Calculated properties

crystal  symmetry  case  experimental value  functional  remark  result
K2NiF4-type dicalcium silicate  I4/mmm, No. 139  Ru(Ca) center, 1 of 10 replaced  -  r2SCAN  -  length of lattice vector a 3.566 angstrom; c lattice constant 11.68 angstrom; average distance from the dopant site to its 9 nearest neighbors 2.527 angstrom; per-atom volume change ΔV/V0 -0.283 %
CuPd2Sr2Ge3  Pm, No. 6  -  -  r2SCAN  doubtful: a label or description may not fit the structure that was computed  length of lattice vector a 4.496 angstrom; unit cell dimension b 4.356 angstrom
ZnPtHf  P-62m, No. 189  -  -  r2SCAN  -  length of lattice vector a 7.154 angstrom; c lattice constant 3.459 angstrom
CoRuVSi3  R3m, No. 160  -  -  r2SCAN  -  length of lattice vector a 3.825 angstrom; c lattice constant 19.84 angstrom
ScNaAs2O7  C2, No. 5  -  a = 6.959, b = 8.712, c = 4.817 Å (single crystal, 293 K, single-crystal X-ray diffraction, on the paper's own axes)  HSE06  -  length of lattice vector a 6.977 angstrom; unit cell dimension b 8.789 angstrom; c lattice constant 4.848 angstrom; density 3.768 g/cm³; mean nearest-neighbour distance 1.770 angstrom; conventional-cell β 102.1 °
RhTi2  I4/mmm, No. 139  -  a = 3.078, c = 9.882 Å (MoSi2 type)  r2SCAN  -  length of lattice vector a 3.050 angstrom; c lattice constant 9.807 angstrom
AlTl2NaF6  Fm-3m, No. 225  -  -  HSE06  -  length of lattice vector a 8.417 angstrom
YCo5  P6/mmm  Ni substituting for Co (6-fold site), 10% Ni  -  PBEsol  -  length of lattice vector a 4.822 angstrom; c lattice constant 3.897 angstrom; average distance from the dopant site to its 6 nearest neighbors 2.395 angstrom; per-atom volume change ΔV/V0 -0.146 %
Sn4S6SeTe  Cm, No. 8  -  -  HSE06  -  length of lattice vector a 12.88 angstrom; unit cell dimension b 7.670 angstrom; c lattice constant 7.449 angstrom
ZrHf4C4  I4/m, No. 87  -  -  r2SCAN  -  length of lattice vector a 7.397 angstrom; c lattice constant 4.618 angstrom
Sr4Ti3O10  I4/mmm  -  a = 3.9 Å (Ruddlesden-Popper n=3)  r2SCAN  -  length of lattice vector a 3.905 angstrom; c lattice constant 28.14 angstrom
FeSi (iron monosilicide)  Pm-3m, No. 221  Ta(Fe) center, 1 of 16 replaced  -  r2SCAN  -  length of lattice vector a 2.762 angstrom; average distance from the dopant site to its 8 nearest neighbors 2.480 angstrom; per-atom volume change ΔV/V0 3.900 %